NaC (I4$_1$/acd, tetragonal) by DFT-r2SCAN → mean atomic volume 17.6 A^3/atom; vs measured: volume = 17.13 Å³/atom (diffraction)
AlIn$_3$Sb$_3$P (P3m1, trigonal) by DFT-r2SCAN → theoretical bandgap energy 0.00 eV
Mn$_4$PAs$_3$ (Pm, monoclinic), uniaxially strained by +2.4% along [001] by DFT-HSE06 → total magnetic moment per atom 1.45 μ_B/atom
CoMn (Pm$\bar{3}$m, cubic), uniaxially strained by +3% along [001] by MS1 → average DOS within approximately ±0.2 eV of the Fermi level 0.707 states/eV per atom, average v$_F$ 3.794 10⁵ m/s, spin polarization near the Fermi level 79.24 %, maximum atom-resolved spin moment 3.029 Bohr magnetons, E(ε) − E(0) 7.471 meV per atom, stress along the uniaxial loading direction (positive for tension) 6.266 GPa
TaZrScO$_6$ (P4$_2$nm, tetragonal), pressure: 15 GPa by DFT-PBEsol → mean atomic volume 11.3 A^3/atom
Mn3Ru4Zn (R-3m) by DFT-PBEsol → ΔH$_f$ 0.06 eV/atom
PtSnHfSe$_6$ (P3m1, trigonal), same cell size and shape as TiSnPtSe$_6$ by HSE06+D3(BJ) → theoretical minimum direct band gap 1.671 eV
WMoNb$_2$S$_8$ (Pmm2, orthorhombic) by DFT (LDA) (remark: doubtful: it includes the strain energy of another functional's geometry) → ΔH$_f$ -1.14 eV/atom
hematophanite (Fe$_3$Pb$_4$O$_8$Cl) by mBEEF → average DOS within approximately ±0.4 eV of the Fermi level 0.165 states/eV per atom, spin polarization near the Fermi level -70.29 %, maximum atom-resolved spin moment 4.106 Bohr magnetons; vs measured: ordered moment = 3.94 μB (for Fe, 10 K, neutron powder diffraction)
Ge$_3$Sb$_2$Se$_2$Te$_4$ (R3m, rhombohedral) by TPSS → theoretical bandgap energy 0.00 eV
Hf6Al2O (P-3m1) by LAK (remark: doubtful: it includes the strain energy of another functional's geometry) → ΔH$_f$ -0.77 eV/atom
Ni$_2$ZnLu$_2$ (Immm, orthorhombic), -4.5% uniaxial deformation along [100], cell otherwise fixed by DFT-r2SCAN → average distance from each atom to its closest neighbor 2.543 Å, minimum first-shell distance around Lu 2.745 Å, distance from lutetium to the furthest atom in its first coordination sphere 3.371 Å
MgZn4SSe4 (R3m), +1.5% biaxial strain in the (10-10) plane, other dimensions held by DFT-PBEsol → hole eff. mass (directional harmonic avg.) 0.304 m_e, E(ε) − E(0) 4.170 meV per atom, average in-plane normal stress (+ tensile, − compressive) 2.082 GPa
B1 ScSe, (111) biaxial strain, ε = -4.5% by WC → theoretical bandgap energy 0.00 eV
Ni$_8$W (I4/mmm, tetragonal) by DFT-PBEsol → ΔH$_f$ -0.08 eV/atom
NbTaC$_2$ (P2/m, monoclinic), P2/m atomic arrangement by DFT-r2SCAN → average DOS within approximately ±0.4 eV of the Fermi level 0.322 states/eV per atom